Computed values

DFT-r2SCAN run on osmium rhenium oxide OsReO4 (#12) finished: average volume per atom = 11 A^3/atom
DFT-r2SCAN run on calcium lutetium silicide Ca3LuSi6 (#38) finished: average volume per atom = 21 A^3/atom
DFT-r2SCAN run on Zr3AlO (Pm-3m) finished: average volume per atom = 17 A^3/atom
DFT-r2SCAN run on MnIr(CN)3 (#63) finished: average volume per atom = 14 A^3/atom
DFT-PBE run on EuMg2Bi2 intermetallic (#164) finished: average volume per atom = 32 A^3/atom; vs measured: volume = 30.90 Å³/atom (173 K, diffraction)
DFT-r2SCAN run on cesium silver fluoride CsAgF5 (#129) finished: average volume per atom = 19 A^3/atom
DFT-r2SCAN run on Cd (cadmium) (#164) finished: average volume per atom = 23 A^3/atom; vs measured: Cd (P63/mmc): volume = 21.59 Å³/atom (diffraction)
r2SCAN+rVV10 run on CrSCl (P2/c) finished: average volume per atom = 19 A^3/atom